tetragonal Lu3 Ni2 Pd1 (No. 123), -1% (100) biaxial strain
functional: MACE-MPA-0 (machine-learned potential)
atomic volume: 18.7 A^3/atom

trigonal ordered ZrS1.25Se0.5Te0.25 (No. 156)
functional: GFN1-xTB (tight binding)
remark: doubtful: it relaxed to a cell whose proportions differ from the given one's by over 8%
atomic volume: 22.2 A^3/atom

orthorhombic Cd1 P2 (No. 33)
functional: PBEsol
atomic volume: 22.9 A^3/atom
measured: volume = 23.07 Å³/atom (diffraction)

orthorhombic Co1 Si1 Ti1 (No. 62), -2% uniaxial strain parallel to [100]
functional: PBEsol
atomic volume: 12.5 A^3/atom

KAuCdS2 (P2/c), +0.5% uniaxial strain along [100]
functional: PET-OMat-S+D3(BJ) (machine-learned potential)
atomic volume: 25.4 A^3/atom

Sr4PBiS (I4mm), at 3 GPa
functional: PBEsol
atomic volume: 31.8 A^3/atom

tetragonal Ge1 Mn2 W1 (No. 123), +1.5% (001) biaxial strain
functional: PBEsol
atomic volume: 12.6 A^3/atom

Ca4PBiS (I4mm), at 1 GPa
functional: PBEsol
atomic volume: 28.1 A^3/atom

tetragonal Ag2 Bi1 La1 O2 Se2 (No. 99)
functional: LAK
atomic volume: 20.9 A^3/atom

rhombohedral C5 Ti2 W1 Zr2 (No. 166), ordering with R-3m symmetry, 25% of pairs unlike
functional: r²SCAN
atomic volume: 11.3 A^3/atom

monoclinic ordered Ga0.5Al0.5As0.125P0.125Sb0.75 (No. 8), under an applied pressure of 6 GPa
functional: r²SCAN
atomic volume: 25.1 A^3/atom

La4O3 (I4/mmm), +0.5% biaxial strain in the (001) plane
functional: PBEsol
atomic volume: 19.3 A^3/atom

cubic F1 N1 Si1 Sn1 Sr6 (No. 216)
functional: vdW-DF3-opt1
atomic volume: 26.6 A^3/atom

Sc8ZrN6 (R-3), at 3 GPa
functional: PBEsol
atomic volume: 13.6 A^3/atom

layered double perovskite Cs4CdBi2Cl12
functional: PET-OMAD-S (machine-learned potential)
atomic volume: 32.0 A^3/atom

monoclinic Hf2 Te6 V1 (No. 12)
functional: rev-vdW-DF2
atomic volume: 29.2 A^3/atom

Ti2SnPtTe8 (P2/m)
functional: r2SCAN+D3(BJ)
atomic volume: 28.8 A^3/atom

Ba2SrZr2PbO9 (P-3m1)
functional: SevenNet-0 (machine-learned potential)
atomic volume: 15.5 A^3/atom

trigonal Ge1 Hg1 S2 (No. 156)
functional: PET-OMat-S (machine-learned potential)
atomic volume: 26.3 A^3/atom

cubic Cu4 Ir1 Mo1 (No. 216)
functional: HSE06
atomic volume: 12.4 A^3/atom

tetragonal Al3 Co4 Ti1 (No. 123), -1.2% (110) biaxial strain
functional: PBEsol
atomic volume: 11.4 A^3/atom

Hg3SSe2 (P3m1), -2% uniaxial strain along [0001]
functional: Stillinger-Weber (force field)
atomic volume: 26.9 A^3/atom

TaFeTe2 (P3m1), spins parallel
functional: rVV10
atomic volume: 24.9 A^3/atom

monoclinic In2 O7 Ti2 (No. 12), -2% (001) biaxial strain
functional: r²SCAN
atomic volume: 13.5 A^3/atom

triclinic C6H8N3S5Re (No. 2)
functional: rVV10
atomic volume: 13.9 A^3/atom

orthorhombic Bi3 O7 Sn1 (No. 20)
functional: r²SCAN
atomic volume: 14.7 A^3/atom

monoclinic ordered AgI2Br0.5Cl0.5 (No. 6)
functional: BEEF-vdW
atomic volume: 39.9 A^3/atom

monoclinic Ba3 Ge3 Pb2 Sb1 Sr3 (No. 5), +1% (010) biaxial strain
functional: r²SCAN
atomic volume: 35.3 A^3/atom

tetragonal Ge1 O3 Ti1 (No. 99), under an applied pressure of 4 GPa
functional: SCAN
atomic volume: 11.9 A^3/atom

Pt2Si (I4/mmm)
functional: PET-OMat-S (machine-learned potential)
atomic volume: 15.7 A^3/atom
measured: volume = 15.49 Å³/atom (diffraction)

monoclinic As4 Mn1 Rh3 (No. 6)
functional: MACE-MPA-0 (machine-learned potential)
atomic volume: 15.8 A^3/atom

monoclinic Co2 Cu1 Ni1 O4 (No. 10)
functional: SevenNet-l3i5 (machine-learned potential)
atomic volume: 11.1 A^3/atom